Computed values

crystal & symmetry & case & functional & remark & result & measured \\
\hline
Cd$_2$ZnSe$_3$ & I-4m2, #119 & under biaxial strain of +1% in the (001) plane & r2SCAN & - & calculated band gap 1.19 eV & unstrained Cd2ZnSe3 (alloy, P63mc): band gap 1.99 eV (295 K, photoluminescence) \\
silicon & - & 2D sheet & PBE+D3(BJ) & without LO-TO splitting & highest Γ-point phonon frequency 592 1/cm & - \\
Na$_6$Cr$_2$O$_7$ & Pc, #7 & - & PBE+U & - & a 6.077 Å; unit-cell edge length b 8.231 Å; c 10.59 Å; angle β between the conventional lattice vectors a and c 123.3 degrees & - \\
zirconium nitride & P6$_3$/mmc, #194 & under biaxial strain of -1.5% in the (11-20) plane & r2SCAN & doubtful & Fermi velocity averaged over the Fermi surface 4.764 10⁵ m/s & - \\
ordered ZnTe$_{0.75}$Se$_{0.25}$ & Pm-3m, #221 & - & PBEsol & - & density of electronic states g(E) within roughly 0.2 eV on either side of the Fermi level 0.453 states/eV per atom & - \\
InAlO$_3$ & P6$_3$/mmc, #194 & under biaxial strain of -1.5% in the (0001) plane & LAK & - & hole eff. mass (directional harmonic avg.) 1.656 m₀; strain energy per atom 5.845 meV per atom; mean biaxial stress (tension positive) -5.605 GPa & - \\
niobium phosphide & I4$_1$md, #109 & under uniaxial strain of -1.6% in the [110] direction & PET-OMAD-S (machine-learned potential) & - & strain energy per atom 4.299 meV per atom; uniaxial stress (tension positive) -5.459 GPa & - \\
Ta$_3$Zr$_2$NbN$_3$ & Cm, #8 & under biaxial strain of +0.5% in the (001) plane & PBEsol & - & calculated band gap 0.00 eV & - \\
nickel monosilicide & Pmmn, #59 & under biaxial strain of -1.2% in the (100) plane & PBEsol & - & first-shell Si bond distance (max.) 2.373 Å; strain perpendicular to the (100) plane 2.074 % & - \\
Ca$_2$ScVO$_6$ & I4/m, #87 & - & PBEsol & - & E$_{form}$ -3.06 eV/atom & - \\
tungsten disulfide & P6$_3$/mmc, #194 & under uniaxial strain of +1.5% in the [1-100] direction & GFN1-xTB (tight binding) & - & atomic volume 17.2 Å³ per atom & unstrained WS2 (P63/mmc): volume 17.68 Å³/atom (diffraction) \\
Mg2ZnCl6 & C2/m & -2% biaxial strain in the (001) plane & PBE+D3(BJ) & - & a 6.097 Å; unit-cell edge length b 10.56 Å; c 6.258 Å; mass density 2.847 g/cm^3; mean nearest-neighbour (NN) spacing 2.463 Å; shortest Cl–X distance (X in the first shell) 2.459 Å & - \\
CdSn$_3$O$_4$ & P4mm, #99 & - & LDA & doubtful: it includes the strain energy of another functional's geometry & E$_{form}$ -1.32 eV/atom & - \\
Ag3Sb & Pmm2 & +1.6% uniaxial strain along [100], other dimensions held & PBEsol & - & density of electronic states g(E) within roughly 0.2 eV on either side of the Fermi level 0.280 states/eV per atom; Fermi velocity averaged over the Fermi surface 9.173 10⁵ m/s; strain energy per atom 1.836 meV per atom; uniaxial stress (tension positive) 1.840 GPa & - \\
Tl2Na3Ag3Se4 & Cm & on the lattice of K2Na3Ag3Se4 & PBE & doubtful & hole eff. mass (directional harmonic avg.) 1.141 m₀ & - \\
Hg2Ga & P-62m & - & PBEsol & - & mass density 11.88 g/cm^3; mean nearest-neighbour (NN) spacing 2.972 Å; a 8.320 Å; c 3.294 Å; mean radius of the first coordination shell around the mercury site 3.190 Å & - \\
sodium yttrium sulfide & R-3m, #166 & - & r2SCAN & - & E$_{form}$ -2.18 eV/atom & - \\
Cs2HfCl6 & Fm-3m & -1.5% biaxial strain in the (110) plane & PBEsol & doubtful & hole eff. mass (directional harmonic avg.) 1.775 m₀ & - \\
Ru$_2$CoNiSi$_8$ & Cm, #8 & under uniaxial strain of -1% in the [001] direction & revTPSS & - & density of electronic states g(E) within roughly 0.4 eV on either side of the Fermi level 0.288 states/eV per atom & - \\
PtPdNi$_2$Si$_4$ & Pm, #6 & under biaxial strain of +2% in the (010) plane, other dimensions fixed & LDA & - & density of electronic states g(E) within roughly 0.2 eV on either side of the Fermi level 0.336 states/eV per atom; strain energy per atom 12.59 meV per atom; mean biaxial stress (tension positive) 7.632 GPa & - \\
W2NbMoGe2Si6 & Pm & - & PBE & - & calculated band gap 0.00 eV & - \\
Ti$_4$CN$_3$ & R-3m, #166 & under biaxial strain of +1.5% in the (0001) plane & GFN1-xTB (tight binding) & - & strain energy per atom 5.695 meV per atom; mean biaxial stress (tension positive) 6.047 GPa & - \\
Pb$_2$ZrRuO$_6$ & P4mm, #99 & pressurized to 8 GPa & revTPSS & - & density of electronic states g(E) within roughly 0.2 eV on either side of the Fermi level 0.440 states/eV per atom & - \\
half-Heusler ErNiSb & F-43m, #216 & under biaxial strain of -2.25% in the (001) plane & MACE-MPA-0 (machine-learned potential) & - & strain energy per atom 15.09 meV per atom; mean biaxial stress (tension positive) -5.285 GPa & - \\